First-principles data

DFT-PBEsol run on MgAl2Si2(11-20) slab [P-3m1], 6.1 Å thick film finished: E_surf = 1.0 J/m2
PET-OMat-S (machine-learned potential) run on S (sulfur) [Pm-3m] finished: mean atomic volume = 17 A^3/atom [expt.: S (Fddd): volume 25.76 Å³/atom (298 K, diffraction)]
DFT-PBE run on GaBAl10N12 [P1] finished: ΔH_f = -1.2 eV per atom
hybrid DFT (HSE06) run on Ba4Ti2PtO10 [Cmce], neutral Li interstitial (Li_i), 34-atom supercell finished: computed energy gap between occupied and unoccupied states = 2.096 eV, net μ_spin per cell = 1 Bohr magnetons, largest on-site spin moment = 0.575 Bohr magnetons
DFT-PBEsol run on GeSiO4(001) slab [P21/c], 7.0 Å thick film finished: E_surf = 1.8 J/m2
HSE06@PBE run on GaAlAs2, (11-20) film, about 8 Å thick ({110} on the underlying cubic axes), with Sb for the outermost As finished: electron affinity χ = 3.8 eV
RPBE run on HfSiC2 [Cmc21], Bi substituting for Si (Bi_Si), ε_biaxial = +1.5%, strain plane (10-10) in the ordered-cell basis, doping level 1/8 (remark: doubtful: it includes the strain energy of another functional's geometry) finished: substitution energy = 3.5 eV
PBEsol+D3 run on In3AlP4(11-20) slab [P3m1], 10.2 Å thick film finished: electron affinity χ = 3.8 eV
DFT-PBE run on Cs6O2ICl [P-6m2] finished: relative permittivity ε_r (electronic contribution, averaged over directions) = 3.260, polarization-averaged long-wavelength refractive index = 1.806
PET-OMat-S (machine-learned potential) run on LiYAlSi2(100) slab [Imm2], 6.0 Å thick film finished: E_surf = 1.0 J/m2
PET-OMAD-S+D3(BJ) (machine-learned potential) run on Zn5S3SeTe [Imm2] finished: ΔH_f = -0.7 eV per atom
r²SCAN+D3(BJ) run on Hf2ZrS4Te2 [C2/m] finished: Debye temperature Θ_D from the average sound velocity = 203.6 K
DFT-PBE run on SnSi3 [P3m1] finished: computed energy gap between occupied and unoccupied states = 0.000 eV
DFT-PBEsol run on TiMn2Sn [Ama2], (100) surface, 8.8 Å film (remark: doubtful) finished: mean density of states in a window of roughly ±0.2 eV centred on E_F = 1.045 states/eV per atom, spin polarisation in the vicinity of the Fermi level = -6.20 %, largest on-site spin moment = 2.345 Bohr magnetons
DFT (r2SCAN) run on 4H-silicon carbide, Al substituting for Si (Al_Si) (site 1 of 2), sublattice concentration 1/16 finished: a-axis lattice constant = 3.083 angstrom, cell length c = 10.14 angstrom, doped-site bond distance d_avg, averaged over the 4 nearest neighbours = 1.973 angstrom, ΔV_atom/V_atom = 1.027 %
DFT-PBEsol run on Mg2Ir5CoB2 [P4/mbm] finished: mean density of states in a window of roughly ±0.4 eV centred on E_F = 0.570 states/eV per atom, spin polarisation in the vicinity of the Fermi level = -26.57 %, largest on-site spin moment = 1.836 Bohr magnetons
DFT-PBE run on InVC2 [P3m1], neutral V vacancy, 36-atom cell (remark: doubtful: the moment doesn't fit the electron count, so bands are partly filled on this k-mesh) finished: net μ_spin per cell = 1.449 Bohr magnetons, largest on-site spin moment = 0.301 Bohr magnetons
DFT (r2SCAN) run on TiS (titanium monosulfide), (11-20) film, ≈8 Å thick, S → Se substitution at the outermost S sites finished: mean density of states in a window of roughly ±0.2 eV centred on E_F = 0.339 states/eV per atom, spin polarisation in the vicinity of the Fermi level = 40.41 %, largest on-site spin moment = 1.184 Bohr magnetons
PBE+D3(BJ) run on ZrSnS2Se2 [Pm], sheet, 1 layer (remark: doubtful) finished: workfunction = 5.8 eV
PBE+D3 run on SnS2 (tin disulfide) [I-42d] finished: computed min. direct gap = 1.977 eV [expt.: SnS2 (CdI2 type, P-3m1): smallest direct gap 2.88 eV (single crystal, forbidden direct transitions, optical absorption)]
DFT (LDA) run on Mg3Cd5Se2Te6 [Cm], As substituting for Te (As_Te) (site 6 of 6), sublattice concentration 1/18 finished: a-axis lattice constant = 7.652 angstrom, unit-cell parameter b = 4.419 angstrom, cell length c = 29.16 angstrom, doped-site bond distance d_avg, averaged over the 4 nearest neighbours = 2.543 angstrom, ΔV_atom/V_atom = -1.162 %
vdW-DF-cx run on HfSSe [P3m1], neutral S-on-Se antisite, under +1% of biaxial strain in the (0001) plane, 27-atom cell, from the pure elements (remark: doubtful: it includes the strain energy of another functional's geometry) finished: formation energy E_f = -0.6 eV
DFT-PBEsol run on CoAl2, (001) film, ≈8 Å thick, Al → Ga substitution at the outermost Al sites finished: workfunction = 4.1 eV
DFT-PBE run on GaAl4N5 [R3m] finished: ΔH_f = -1.2 eV per atom